Simulation summary

Crystal & Symmetry & Method & Remark & Highest optical phonon frequency at Γ [cm⁻¹] & measured \\
\hline
AgK5Se3 & P-62m & DFT (PBEsol) & without LO-TO splitting & 173 & - \\
MgB2Cl8 & P-3m1 & PBE+D3(BJ) & without LO-TO splitting & 755 & - \\
rutile germanium dioxide & - & DFT (PBEsol) & without LO-TO splitting & 828 & highest zone-centre phonon = 873 cm⁻¹ (rutile-type, 300 K, micro-Raman spectroscopy) \\
ordered Ga0.5Al0.5P & R3m & DFT (PBEsol) & without LO-TO splitting & 437 & - \\